{"compound": "L12 YIn3", "system": "(001) biaxial strain, ε = -0.5%", "method": "PET-OMat-S (machine-learned potential)", "remark": "without LO-TO splitting", "highest Γ-point phonon frequency [cm⁻¹]": 155}
{"compound": "galena (PbS)", "space_group": "Fm-3m", "method": "DFT-PBEsol", "remark": "without LO-TO splitting", "highest Γ-point phonon frequency [cm⁻¹]": 75, "experiment": "highest zone-centre phonon 65 cm⁻¹ (at 300 K)"}